Calculated properties

| compound | symmetry | theory | result | experimental value |
|---|---|---|---|---|
| (001)-oriented I-copper tungsten sulfide surface | I4̄2m, tetragonal | HSE06, with the vacuum from r²SCAN+rVV10 | HSE06 depth of the valence band maximum below the vacuum level 6.26 eV; HSE06 electron affinity of the most stable surface 4.00 eV | - |
| TON-framework SiGeO₄ containing 1 –CF₂– bridges | - | PBE-D4 | index of refraction (n) 1.542; static permittivity 4.28; density (calc.) 2.68 g cm⁻³ | - |
| rock-salt sodium chloride | Fm3̄m, cubic | r2SCAN | depth of the in-gap state of the self-trapped hole 2.90 eV; self-trapping energy for holes 0.89 eV | - |
| MgAs₂O₆ | C2/c, monoclinic | r2SCAN | total magnetic moment per atom 0.00 μB per atom | - |
| WC-gated stack of 2.8-nm-thick HfO₂ on 0.4-nm-thick SiO₂ whose oxygen layer contains 1 N and whose contact plane contains 2 Mo and 2 Pt | - | LDA | threshold voltage 0.505 V; log10 of the gate leakage current density -7.93 A/cm²; channel charge per unit area 2.99 10¹²/cm²; effective work function φ_eff 4.71 eV; interfacial separation energy 3.83 J m⁻² | - |
| LiMgRhSn | F4̄3m, cubic | r2SCAN | volumetric mass density 6.49 g cm⁻³; cohesive energy per atom 3.55 eV atom⁻¹; Fermi-level density of states 0.394 per eV per atom | - |
| Li₃Pt₂ | R3̄m, rhombohedral | PBE | volumetric mass density 9.32 g cm⁻³; E_compound − E_competing phases 110 meV atom⁻¹; cohesive energy per atom 3.64 eV atom⁻¹; Fermi-level density of states 0.69 per eV per atom | - |
| (0001)-oriented Y₅Sn₃ surface | P6₃/mcm, hexagonal | r2SCAN | workfunction 2.60 eV | - |
| TcFeAl₄ | F222, orthorhombic | r2SCAN | total magnetic moment per atom 0.16 μB per atom | - |
| Si: silicon with 3 P added and 4 Si removed, in charge state +1, structure 2c4a44 | - | PBEsol | ΔE vs. initial structure -1.52 eV | - |
| ZrGaSb | Cmcm | r2SCAN | volumetric mass density 7.31 g cm⁻³; cohesive energy per atom 4.13 eV atom⁻¹; Fermi-level density of states 0.439 per eV per atom | - |
| BaAg₄S₃ | R3̄c, rhombohedral | HSE06 | calculated E_gap 2.09 eV | - |
| YBiO₂Br₂ | P2₁/m, monoclinic | r²SCAN+rVV10 | self-trapping energy for holes 0.23 eV; depth of the in-gap state of the self-trapped hole 1.46 eV | - |
| AcSBr | Pnma, orthorhombic | r²SCAN+rVV10 | E_form -2.52 eV atom⁻¹ | - |
| SrNbO2N | Ima2 | r²SCAN+rVV10 | volumetric mass density 5.65 g cm⁻³; E_compound − E_competing phases -38 meV atom⁻¹; cohesive energy per atom 6.46 eV atom⁻¹ | - |
| UO3 | Pm-3m | HSE06 | calculated minimum direct energy gap 3.59 eV | UO3 (P21): band gap 2.17 eV (experimental value quoted from Idriss) |
| Rb6Ba3P4S16 | P-4 | r²SCAN+rVV10 | total magnetic moment per atom 0.00 μB per atom | - |
| Ba₂Zn | I4/mmm, tetragonal | r2SCAN | average volume per atom 43.8 Å3/atom | - |
| Cu3TaTe2Se2 | Cmm2 | r²SCAN+D4 | total magnetic moment per atom 0.00 μB per atom | - |
| Ti₂W₄Al₂C₅ | R3m, rhombohedral | r2SCAN | volumetric mass density 10.41 g cm⁻³; cohesive energy per atom 7.07 eV atom⁻¹; Fermi-level density of states 0.16 per eV per atom | - |
| Zn4Si2O7(OH)2·H2O | Imm2 | r2SCAN | volumetric mass density 3.48 g cm⁻³; E_compound − E_competing phases 14 meV atom⁻¹; cohesive energy per atom 4.53 eV atom⁻¹ | density 3.482 g/cm³ (hemimorphite, 298 K, X-ray diffraction) |
| Si with 3×10¹⁴ cm⁻³ As at −0.4% strain | - | effective-mass theory with HSE06 parameters and dopant level | impurity ionization energy 36.9 meV; rms radius r_rms 3.07 nm | - |
| α-AgGaO2 | R-3m | r2SCAN | calculated E_gap 1.10 eV | band gap 2.38 eV (α, delafossite) |
| KPbLaF₆ | Imm2, orthorhombic | r2SCAN | volumetric mass density 5.33 g cm⁻³; E_compound − E_competing phases 16 meV atom⁻¹ | - |